YAg (Pm-3m) by DFT-PBEsol => volume per atom 23.0 Å^3/atom; vs measured: volume = 23.70 Å³/atom (diffraction)
fluorite-type lutetium dihydride (Fm-3m), at 2 GPa by DFT (LDA) => volume per atom 9.7 Å^3/atom; vs measured: LuH2 (Fm-3m) at ambient pressure: volume = 10.62 Å³/atom (diffraction)
HfPtSi (F-43m) by rSCAN => volume per atom 18.6 Å^3/atom; vs measured: HfPtSi (Pnma): volume = 15.91 Å³/atom (diffraction)
Y₄PS₃ (Pm-3m) by DFT (LDA) => volume per atom 20.2 Å^3/atom